First-principles data

[GGA-PBE] Ge3MnPr2 (space group Fmmm): lattice constant a = 8.512 Å, lattice constant b = 8.599 Å, lattice constant c = 14.83 Å
[GGA-PBE] IrRuSi4 (space group P4/mmm), biaxial ε_∥ = +2%, (110) plane: lattice constant a = 3.877 Å, lattice constant c = 6.207 Å, density = 7.229 g/cm³, mean distance to the nearest neighbour = 2.478 Å, shortest distance from Ru to its first shell of neighbours = 2.475 Å, longest distance from Ru to its first shell of neighbours = 2.475 Å
[GGA-PBEsol] Cu2ZnSiS4 (space group Pmn21), -3.6% biaxial strain in the (001) plane: lattice constant a = 7.022 Å, lattice constant b = 6.143 Å, lattice constant c = 6.243 Å, density = 4.301 g/cm³, mean distance to the nearest neighbour = 2.172 Å, shortest distance from S to its first shell of neighbours = 2.119 Å; vs measured: Cu2ZnSiS4 (Pmn21): a = 7.437, b = 6.4, c = 6.139 Å (single crystal, 296 K, single-crystal X-ray diffraction, on the paper's own axes); unstrained Cu2ZnSiS4 (orthorhombic, Pmn21): density 3.964 g/cm³ (calculated from X-ray cell)
[PBE+D3(BJ)] MoSe2Te2Zr (space group Cm): lattice constant a = 14.40 Å, lattice constant b = 3.213 Å, lattice constant c = 6.337 Å, density = 6.965 g/cm³, mean distance to the nearest neighbour = 2.653 Å, β of the conventional cell = 102.5 °